Computed values

EAM (force field) gives W$_{6}$Mo (space group I4/mmm, No. 139) a lowest zone-centre optic mode frequency (negative when imaginary) of 79.64 1/cm.
DFT (r2SCAN) gives the neutral H$_\text{i}$ defect in ScGaAlN$_{3}$ (space group Cmc2$_{1}$, No. 36) (relative to the pure elements, supercell of 24 atoms) a formation energy of 1.97 eV.
optB88-vdW gives Mo$_{8}$C$_{3}$P (space group P422, No. 89) (remark: doubtful: it includes the strain energy of another functional's geometry) a formation energy per atom of 0.11 eV atom⁻¹.
MACE-MPA-0 (machine-learned potential) predicts that Ti$_{5}$Cr$_{2}$C$_{2}$N$_{5}$ (space group R3m, No. 160) has a formation energy per atom of -1.18 eV atom⁻¹.
SG4 gives a Ca$_{3}$Cu$_{2}$Al$_{7}$(100) slab (space group C2/m, No. 12) (4.5 Å thick) a WF of 3.63 eV.
DFT (LDA) gives the P$_\text{S}$ defect (next to 2 In and 1 Sc) in ScInS$_{3}$ (space group Cc, No. 9) (substituted fraction x = 1/18) a net spin magnetic moment per cell of 0.990 Bohr magnetons and a maximum local spin moment of 0.636 Bohr magnetons.
DFT (PBEsol) gives Nb$_{5}$Co$_{4}$Ru$_{2}$Pt (space group Imm2, No. 44) a bulk modulus of 242 GPa.
HSEsol predicts that the Ga$_\text{Ge}$ defect (site 1 of 3) in ordered SrSi$_{0.25}$Ge$_{0.75}$ (space group Pmm2, No. 25) (substituted fraction x = 1/12) has a DOS near E$_{F}$ (about ±0.4 eV) of 0.247 states/eV per atom.
DFT (r2SCAN) predicts that a ReGa$_{3}$(100) slab (space group P4$_{2}$/mnm, No. 136) (9.7 Å thick) has a DOS near E$_{F}$ (about ±0.2 eV) of 0.455 states/eV per atom.
HISS+SOC predicts that BeTl2SiTe4 (space group I-42m) has an electron effective mass of 0.40 m0.
DD-RSH-CAM predicts that the neutral V$_\text{Si}$ defect in CuGaSiSe$_{4}$ (space group I$\bar{4}$, No. 82) (35-atom simulation cell) has a calculated largest energy gap near the Fermi level of 2.293 eV and a calculated ε(lowest unoccupied) − ε(highest occupied) of 2.293 eV.
vdW-DF2 predicts that the neutral As$_\text{Cu}$ defect (4-fold site) in La$_{2}$Cu$_{3}$AuAs$_{4}$ (space group P$\bar{4}$m2, No. 115) (40-atom simulation cell) has a DOS near E$_{F}$ (about ±0.4 eV) of 0.324 states/eV per atom.
vdW-DF3-opt2 predicts that ZrTeSe (space group Cm) has a calculated E$_{gap}$ of 0.00 eV.
TM gives Cu$_{2}$P (space group Fm$\bar{3}$m, No. 225) (remark: doubtful: it includes the strain energy of another functional's geometry) a formation energy per atom of -0.05 eV atom⁻¹.
DFT (PBEsol) gives a HfTiMnRh(110) slab (space group P4mm, No. 99) (10.9 Å thick) a WF of 4.35 eV.
r2SCAN+rVV10 predicts that B2 NiMn (space group Pm-3m) has a DOS near E$_{F}$ (about ±0.4 eV) of 0.501 states/eV per atom, an electron spin polarization in an energy window around E$_{F}$ of -37.96 % and a maximum local spin moment of 3.834 Bohr magnetons.
BEEF-vdW predicts that a WRh$_{2}$(101) slab (space group I4$_{1}$/amd, No. 141) (7.6 Å thick) has a WF of 4.78 eV.
DFT (PBEsol) predicts that the neutral Au$_\text{Mg}$ defect (next to 2 Au, 2 Mg and 10 Zn) in Mg$_{2}$AuZn$_{3}$ (space group Fmmm, No. 69) (36-atom simulation cell) has a DOS near E$_{F}$ (about ±0.4 eV) of 0.282 states/eV per atom.
DFT (r2SCAN) predicts that a Zr$_{3}$Se(110) slab (space group I$\bar{4}$, No. 82) (7.8 Å thick) has a WF of 3.23 eV.
EV93 gives a CeRh$_{2}$Ge$_{2}$(100) slab (space group I4/mmm, No. 139) (8.2 Å thick) (remark: doubtful) a WF of 3.50 eV.
HSE12s+SOC gives a Bi$_{2}$AsS(11$\bar{2}$0) slab (space group R$\bar{3}$m, No. 166) (4.0 Å thick) a calculated E$_{gap}$ of 0.00 eV.
DFT (PBEsol) gives the Mo$_\text{Fe}$ defect in awaruite (Ni$_{3}$Fe) (substituted fraction x = 1/8) a DOS near E$_{F}$ (about ±0.4 eV) of 0.899 states/eV per atom, an electron spin polarization in an energy window around E$_{F}$ of -48.38 %, a net spin magnetic moment per cell of 33.85 Bohr magnetons and a maximum local spin moment of 2.985 Bohr magnetons.
hybrid DFT (HSE06) predicts that the W$_\text{Sn}$ defect (5-fold site) in ZrSnS$_{3}$Se (space group P1, No. 1) (substituted fraction x = 1/4) has a DOS near E$_{F}$ (about ±0.4 eV) of 0.093 states/eV per atom.
DFT (PBEsol) gives As2Cu3K2Rb (space group R-3m) a calculated largest energy gap near the Fermi level of 1.110 eV and a calculated ε(lowest unoccupied) − ε(highest occupied) of 1.110 eV.
DFT (r2SCAN) predicts that HoH3O3 (space group P63/m) has an average volume per atom of 8.5 Å^3/atom. Experimentally, HoH3O3 (P63/m) has a volume of 8.63 Å³/atom (diffraction).
PBEsol+SOC predicts that InAu (space group Pm$\bar{3}$m, No. 221) (remark: doubtful: it includes the strain energy of another functional's geometry) has an enthalpy of mixing ΔH$_{mix}$ with respect to pure Im$\bar{3}$m gold and Im$\bar{3}$m indium of -108.9 meV/atom.
DFT (r2SCAN) predicts that a HfNbCN(11$\bar{2}$0) slab (space group P3m1, No. 156) (7.8 Å thick) has a WF of 4.03 eV.
hybrid DFT (HSE06) gives the Sb$_\text{Te}$ defect (site 1 of 5) in Cd$_{4}$Zn$_{2}$STe$_{5}$ (space group Cm, No. 8) (substituted fraction x = 1/15) a calculated largest energy gap near the Fermi level of 1.057 eV and a calculated ε(lowest unoccupied) − ε(highest occupied) of 0.000 eV.
DFT (r2SCAN) predicts that the (100) surface of Hf2CrSi2 (space group P4/mbm) (12.8 Å film) (remark: doubtful) has a WF of 3.74 eV.
DFT (r2SCAN) predicts that a CaMgGa$_{2}$Al(100) slab (space group I$\bar{4}$m2, No. 119) (10.6 Å thick) has a calculated E$_{gap}$ of 0.00 eV.
DFT (r2SCAN) gives the (100) surface of Pd3Au2AgSn6 (space group C2/m) (6.6 Å film) a DOS near E$_{F}$ (about ±0.2 eV) of 0.401 states/eV per atom.
DFT (PBEsol) predicts that Pt$_{2}$BiTe$_{3}$ (space group P$\bar{3}$m1, No. 164) has a DOS near E$_{F}$ (about ±0.4 eV) of 0.418 states/eV per atom.